Simulation summary

| compound | space group | system | functional | remark | result | lab value |
|---|---|---|---|---|---|---|
| ilmenite-type manganese metastannate | R-3 | +3% (0001) biaxial strain, out-of-plane dimension fixed | LDA+U | - | magnetic moment per atom 0.0 μB per atom | - |
| ordered Ga0.75Al0.25P0.875As0.125 | P3m1 | - | GFN1-xTB (tight binding) | - | elastic tensor component C44 29.91 GPa; Poisson's ratio (Voigt–Reuss–Hill average) 0.270; empirically predicted hardness HV 5.568 GPa; longitudinal sound velocity vl (polycrystalline) 5.735 km s⁻¹; aggregate shear-wave velocity VS 3.221 km s⁻¹; Debye temperature from elastic constants 379.1 K | - |
| AuLiMgSn | F-43m | with the lattice vectors of LiMgPdSn | DFT (PBE) | without LO-TO splitting | maximum zone-center phonon frequency (no LO-TO splitting) 346 cm^-1 | - |
| ordered Hf0.5Zr0.5SSe | - | nanosheet | WC | - | ionization potential (IP) 5.7 eV | - |
| silver diphosphide | P21/c | -1% equibiaxial strain in (001) | DFT (PBEsol) | - | cell volume per atom 18 Å³ per atom | unstrained AgP2 (P21/c): volume = 18.76 Å³/atom (diffraction) |
| ordered Sn0.5Si0.5SSe | - | nanosheet | RPBE | doubtful | ionization potential (IP) 5.3 eV | - |
| Al3NdNi | Pm-3m | - | DFT (PBE) | - | E_f -0.4 eV atom⁻¹ | - |
| AgAl | Pm | +3% equibiaxial strain in (001) | DFT (PBEsol) | - | near-Fermi-level density of states (DOS, window half-width ≈ 0.2 eV) 0.301 states/eV per atom; mean in-plane normal stress in the tension-positive convention 3.960 GPa | - |
| Br2HMgRb | Pmmm | - | PBE+U | doubtful | CBM effective mass 0.51 m_e | - |
| BCCuRu | Amm2 | - | DFT (PBEsol) | - | near-Fermi-level density of states (DOS, window half-width ≈ 0.2 eV) 0.444 states/eV per atom; average vF 3.539 10⁵ m/s | - |
| AlN5Y4 | R-3m | - | optB88-vdW | - | CBM effective mass 0.23 m_e | - |
| Pb2TaSnO6 | P4/mmm | - | DFT (PBE) | - | cell volume per atom 14 Å³ per atom | - |